We ran MACE-MPA-0 (machine-learned potential) on TaNb2V3Mn6 in Cmmm and found that its formation energy per atom is -0.23 eV atom⁻¹.

Experiment gives Al (Fm-3m) a volume of 16.41 Å³/atom (diffraction). When hexagonal close-packed aluminum is calculated with r2SCAN-L, the average volume per atom is 15.8 Å³/atom.

We ran PET-MAD-S 1.6+D3(BJ) (machine-learned potential) on LiTaRuSi in F-43m and found that its lowest ω_opt(Γ) (< 0 if imaginary) is 203.0 cm⁻¹, its direction-averaged lattice contribution to the thermal conductivity at 300 K is 19.53 W/(m·K) and its isotopically pure lattice thermal conductivity κ_pure at 300 K, averaged over x, y and z is 19.88 W/(m·K).

Experiment gives LaNbO4 (C2/c) a highest zone-centre phonon of 803 cm⁻¹ (at room temperature, by Raman spectroscopy, on a polycrystal). When fergusonite lanthanum niobate (+2% biaxial strain parallel to (010)) is calculated with r2SCAN (remark: without LO-TO splitting), the maximum zone-center phonon frequency (no LO-TO splitting) is 794 cm⁻¹.

We ran MACE-MPA-0 (machine-learned potential) on Zr3ZnPtNiAl3 in P-6 and found that its bulk modulus B is 126 GPa.

When YCoSn2 in Cmcm is calculated with r2SCAN, the mass per unit volume is 7.798 g/cm³, the mean NN distance is 2.720 angstrom, the cell length a is 4.235 angstrom, the unit-cell parameter b is 10.77 angstrom, the c is 7.195 angstrom and the average Sn-site bond length (12 nearest neighbors) is 3.083 angstrom.

We ran Stillinger-Weber (force field) on Cd2Hg3Te5 in R3m ((0001) biaxial strain, ε_∥ = -3%, ε_⊥ = 0) and found that its lowest ω_opt(Γ) (< 0 if imaginary) is 23.53 cm⁻¹.

When BaBiPO6 in P312 is calculated with r2SCAN, the m_e* is 0.51 m₀.

We ran PET-OMat-S (machine-learned potential) on YGaAl3N5 in Imm2 and found that its average volume per atom is 12.2 Å³/atom.

We ran PET-OMat-S (machine-learned potential) on Al2In2PAsSb2 in Fmm2 (-2% uniaxial deformation along [100]) and found that its average volume per atom is 28.5 Å³/atom.

When InAl2N3 in Imm2 (+1% biaxial strain parallel to (010)) is calculated with GAM, the E_strain is 2.427 meV/atom and the avg. in-plane stress (+ = tension) is 3.380 GPa.

We ran LDA on K2MgC2O6 in R-3m (remark: doubtful: it includes the strain energy of another functional's geometry) and found that its formation energy per atom is -2.19 eV atom⁻¹.

We ran r2SCAN on ZrTaRh2 in P4/mmm and found that its formation energy per atom is -0.61 eV atom⁻¹.

We ran MACE-MPA-0 (machine-learned potential) on Nb3Cr in Immm and found that its bulk modulus B is 198 GPa.

When TlCdAsCl6 in P312 (at the lattice parameters of TlCdSbCl6) is calculated with GLLB-SC, the calculated energy gap is 4.91 eV.

When RbNaAuBi in Ama2 is calculated with EV93 (remark: doubtful), the ⟨ε_∞⟩ is 10.48 and the static refractive index n(0) averaged over directions is 3.238.

Experimentally, FeAl2 (P-1) has a formation enthalpy of -18.9 kcal/mol, or -0.273 eV/atom (298 K). When FeAl2 in Fmmm is calculated with PBEsol, the formation energy per atom is -0.30 eV atom⁻¹.

When AgAuBr3Cl in Cc is calculated with HSE06+D3(BJ), the calculated energy gap is 1.25 eV.

We ran PBEsol on Y2RuPtZn in Imm2 and found that its DOS near E_F (about ±0.2 eV) is 0.530 states/eV per atom, its VRH shear modulus G is 39.07 GPa, its aggregate Young's modulus Y (VRH) is 105.7 GPa, its ν_VRH is 0.353, its longitudinal acoustic velocity (polycrystalline average) is 4.344 km s⁻¹ and its shear sound speed (polycrystalline) is 2.069 km s⁻¹.

When MgCdS2 in P1 is calculated with PET-MAD-S 1.6 (machine-learned potential), the average volume per atom is 23.4 Å³/atom.

We ran r2SCAN on MgZnO2 in I41/amd (under an applied pressure of 7.5 GPa) and found that its cell length a is 4.176 angstrom, its c is 8.402 angstrom, its mass per unit volume is 5.517 g/cm³, its mean NN distance is 2.067 angstrom, its d_min(Mg–first shell) is 2.060 angstrom and its longest Mg bond length in the first coordination shell is 2.088 angstrom.

When TaRhCu2 in I4/mmm is calculated with r2SCAN, the room-temperature resistivity is 41.7 uOhm cm.

We ran MACE-MPA-0+D3(BJ) (machine-learned potential) on InB2AlN4 in I-4 and found that its elastic modulus C44 is 159.7 GPa, its ν_VRH is 0.274, its hardness (Vickers, empirical estimate) is 17.38 GPa, its longitudinal acoustic velocity (polycrystalline average) is 8.396 km s⁻¹, its shear sound speed (polycrystalline) is 4.686 km s⁻¹ and its Debye characteristic temperature from elastic data is 755.5 K.

We ran r2SCAN on Ga2Al2N3As in Cmm2 and found that its average volume per atom is 13.4 Å³/atom.